First-principles data

tetragonal perovskite strontium zirconium trioxide was studied in BLYP, where its average volume per atom equals 15 Å³ per atom. Measurements on SrZrO3 (Pnma) find a volume of 13.79 Å³/atom (diffraction). Within BLYP, Ti₃Cu (Pm3̄m, no. 221) is found to have an average volume per atom of 16 Å³ per atom. As measured, Ti3Cu (P4/mmm) has a volume of 15.53 Å³/atom (diffraction). Within vdW-DF-cx, elemental nitrogen (P2₁, no. 4) (under an applied pressure of 4 GPa) is found to have an average volume per atom of 15 Å³ per atom. TiSn2Pt2Se10 (P3m1) was studied in rev-vdW-DF2, where its average volume per atom equals 23 Å³ per atom. gray As (R-3m) was studied in HSE06+D3(BJ), where its average volume per atom equals 20 Å³ per atom. In experiments on it, the volume is 21.33 Å³/atom (78 K, diffraction). Within PET-OMat-S (machine-learned potential), CsRbMg₂SbP (P3̄m1, no. 164) is found to have an average volume per atom of 36 Å³ per atom. NiCu₁₀Al₃ (P3m1, no. 156) was studied in DFT-r2SCAN, where its average volume per atom equals 12 Å³ per atom. Within DFT-PBEsol, Hf3NbO8 (Cmmm) is found to have an average volume per atom of 10 Å³ per atom. Within DFT-PBEsol, BaSi₇P₁₀ (P1, no. 1) is found to have an average volume per atom of 20 Å³ per atom. Within DFT-HSE06, SrPbGe₂O₆ (Fm3̄m, no. 225) is found to have an average volume per atom of 11 Å³ per atom. Within DFT-PBEsol, Ti₄Mn₃Fe (P4/mmm, no. 123) is found to have an average volume per atom of 13 Å³ per atom. zinc silicon nitride (R3m, no. 160) was studied in PET-MAD-S 1.6 (machine-learned potential), where its average volume per atom equals 10 Å³ per atom. Hf₃TiO₈ (Pm3̄m, no. 221) was studied in DFT (LDA), where its average volume per atom equals 10 Å³ per atom. Within DFT-r2SCAN, Hf2ZrSiC4 (P3m1) (P3m1 order with 10% unlike pairs) is found to have an average volume per atom of 15 Å³ per atom. Ba₃Ti₂O₇ (Imm2, no. 44) ((010) in-plane biaxial strain of -1%) was studied in PET-MAD-S 1.6+D3(BJ) (machine-learned potential), where its average volume per atom equals 14 Å³ per atom. Al₄CN₂O (I4̄2m, no. 121) was studied in DFT-HSE06, where its average volume per atom equals 11 Å³ per atom.